Formula  Symmetry  System  Method  Remark  Result  expt.
Na<sub>4</sub>SnO<sub>4</sub>  P-1  -  HSE  -  κ<sub>ph</sub> at 300 K along the most thermally conductive direction, from the BTE at the HSE06 level 3.02 W/m·K  -
Ca2ZnN2  I4/mmm  -  r²SCAN  -  high-frequency dielectric constant 5.73; lowest zone-centre optical mode frequency 163 cm^-1; max. Gamma-point phonon frequency (incl. LO/TO splitting) 793 cm^-1; average frequency of the IR-active modes 255 cm^-1  -
Nb<sub>5</sub>B<sub>6</sub>  Cmmm  -  r²SCAN  -  enthalpy of formation -0.8 eV atom⁻¹  -
Sc<sub>2</sub>HfSe<sub>4</sub>  Cmmm  -  r²SCAN  -  shear modulus 45 GPa; elastic modulus (E) 111 GPa  -
Mg2Hg2TeSe3  C2  -  QSGW with the vertex  -  bandgap E<sub>g</sub> (QSGW + vertex) 2.11 eV; minimum vertical gap E<sub>g</sub>,dir at the vertex-corrected QSGW level 2.11 eV  -
Tm<sub>6</sub>RuO<sub>12</sub>  R-3  -  r²SCAN  4f moments left out; the magnetic order is undecided  highest magnetic moment on any atom 1.11 μB; magnetization 0.10 T; spin polarization ratio at the Fermi energy (absolute value) 100 %; magnetic energy difference ΔE = E<sub>other</sub> − E<sub>FM</sub> (lowest-energy other order) 0.0 meV per magnetic atom  -
KSbP<sub>2</sub>S<sub>6</sub>  P2<sub>1</sub>  -  r²SCAN  -  calculated E<sub>gap</sub> 2.5 eV  optical gap = 2.9 eV (give or take 0.1, at room temperature, by diffuse reflectance, on a powder)
Pd3Pb2P  P4132  -  r²SCAN  -  volume per atom 19 Å3/atom  -
ordered Mg<sub>0.75</sub>Zn<sub>0.25</sub>Te  P-43m  -  r²SCAN with the gap of HSE06, with independent particles  -  maximum principal long-wavelength index of refraction 2.36; Wemple–DiDomenico oscillator energy 5.6 eV  -
Cs<sub>2</sub>Rb<sub>4</sub>O(103) surface  I4/mmm  -  r²SCAN  perhaps lowered by a distortion  surface energy γ 0.1 J/m2  -
Sc<sub>3</sub>MgC<sub>4</sub>  Immm  -  anisotropic Eliashberg theory in r²SCAN  -  r2SCAN superconducting critical temperature from the anisotropic Eliashberg equations with any spin–orbit coupling (SOC) correction applied 0.1 K  -
Mn<sub>2</sub>Rh  Cmcm  -  r²SCAN  -  calculated E<sub>gap</sub> 0.0 eV  -
orthorhombic Tb2GeSi  Amm2  wavelength: 633, thickness: 10  GGA-PBEsol  -  minimum plasma energy over polarizations 1.99 eV; principal plasma energy ratio ħω_p,mid/ħω_p,max 0.54; optical reflectance for 633 nm light 46 %; LSPR quality factor −ε′/ε″ (λ = 633 nm) 0.00; color coordinate L* 73; colour coordinate a* 2  -
wurtzite-stannite ZnCu2GeS4  Pmn2_1  -  r²SCAN+rVV10  -  maximum M<sub>2</sub> (longitudinal acoustic mode) 19.13 10⁻¹⁵ s³/kg; largest Brillouin scattering figure of merit n⁷p²/ρv 103.3 10⁻⁹ m² s/kg; pressure coefficient of the mean refractive index -6.20 10⁻³ per GPa; maximum stress-optic coefficient 27.4 per TPa  -
V9O17  P-1  -  r²SCAN+U  the magnetic order is undecided  magnetic moment 0.4 Bohr magnetons per atom  -
MgCdSi2P4  I-4  temperature: 600, carriers: electrons, doping: 19  r²SCAN  -  electron mobility μ<sub>e</sub> at 600 K along the second-highest-mobility axis (AMSET) 98 cm² V⁻¹ s⁻¹; relative contribution of polar optical phonons to electron scattering in the pure crystal at 600 K 93 %; electron POP scattering rate at 600 K (undoped crystal) 45.3 per ps; μ<sub>n</sub> from AMSET at 600 K and 10¹⁹ electrons/cm³ 61 cm² V⁻¹ s⁻¹; electron conductivity σ<sub>n</sub> at 600 K (10¹⁹ electrons/cm³, AMSET) 97 S/cm; peak n-type thermoelectric power factor S²σ at 600 K along the most favorable axis, from AMSET 31.5 μW/(cm K²)  -
Sc<sub>2</sub>FeSi<sub>2</sub>  C2/m  -  r²SCAN  -  volume per atom 16 Å3/atom  -
zinc-blende SiC  -  -  GW (G₀W₀@r²SCAN)  -  calculated E<sub>gap</sub> 2.6 eV  band gap = 2.3 eV
CdZnSe2  P-4m2  -  r²SCAN+rVV10  -  BTE-calculated LTC along the a axis at 300 K using r2SCAN 6.92 W/m·K; b-axis lattice thermal conductivity at 300 K from the Boltzmann transport equation with r2SCAN 6.92 W/m·K; c-axis lattice thermal conductivity at 300 K from the Boltzmann transport equation with r2SCAN 6.05 W/m·K; Λ at κ<sub>cum</sub>/κ<sub>L</sub> = 0.5 (r2SCAN phonon BTE, 300 K) 95.3 nm; average lattice thermal conductivity κ<sub>L</sub> at 300 K without isotope scattering (Boltzmann transport equation, r2SCAN) 6.77 W/m·K; four-phonon contribution to the total scattering rate of heat-carrying phonons at 300 K (BTE, r2SCAN) 20.0 %  -
C1b MnCoSb  -  -  r²SCAN  -  volume per atom 17 Å3/atom  -
K<sub>2</sub>WSe<sub>4</sub>  Pnma  -  r²SCAN+rVV10  -  volume per atom 31 Å3/atom  -
TaCoGe  Pnma  -  r²SCAN  -  magnetic moment 0.0 Bohr magnetons per atom  -
AlGeTe  R-3m  -  a fit to the RPA's screening (on r²SCAN's bands)  -  inverse screening length μ 1.13 Å⁻¹  -
Mg<sub>2</sub>IrIn  F-43m  -  r²SCAN  -  D<sub>calc</sub> 8.48 g/cc; cohesive energy E<sub>c</sub> 3.52 eV atom⁻¹; DOS(E<sub>F</sub>) 0.379 per eV per atom  -
MnCrF<sub>5</sub>  C2/c  -  HSE  -  calculated min. direct gap 4.40 eV; D<sub>calc</sub> 3.67 g/cc; decomposition energy ΔE<sub>d</sub> (compound minus competing phases) 11 meV/atom  MnCrF5 (orthorhombic): density = 3.73 g/cm³ (X-ray density)
Ga4SnSb2Te  I-4  -  HSEsol  -  enthalpy of formation -0.2 eV atom⁻¹  -
TiV3C4  I4/mmm  -  r²SCAN  -  enthalpy of formation -0.6 eV atom⁻¹  -
Ga<sub>2</sub>GeSe(101) surface  P-4m2  -  r²SCAN+rVV10  may be polar  surface energy γ 0.9 J/m2  -
Tb<sub>2</sub>Rh<sub>6</sub>Si  Fm-3m  -  r²SCAN  -  enthalpy of formation -0.8 eV atom⁻¹  -
RbNb<sub>4</sub>O<sub>5</sub>F  P4/mmm  -  r²SCAN  -  spin polarization of the current (negative for minority spin) 0.00 %; smallest principal plasma frequency 0.82 eV; maximum directional plasma frequency ω<sub>p</sub>,max 3.10 eV; ρλ figure of merit 35.3 10⁻¹⁶ Ω m²; ρ<sub>0λ</sub> along the optimal transport axis 24.8 10⁻¹⁶ Ω m²; resistivity times electron mean free path along the axis where the product is largest 237.3 10⁻¹⁶ Ω m²  -
InTe  R3m  -  r²SCAN with the gap of HSE06, with independent particles  -  largest principal refractive index at 1550 nm 3.28  -
Mn3GeC  I4/mcm  -  r²SCAN  -  magnetic moment 0.2 Bohr magnetons per atom  -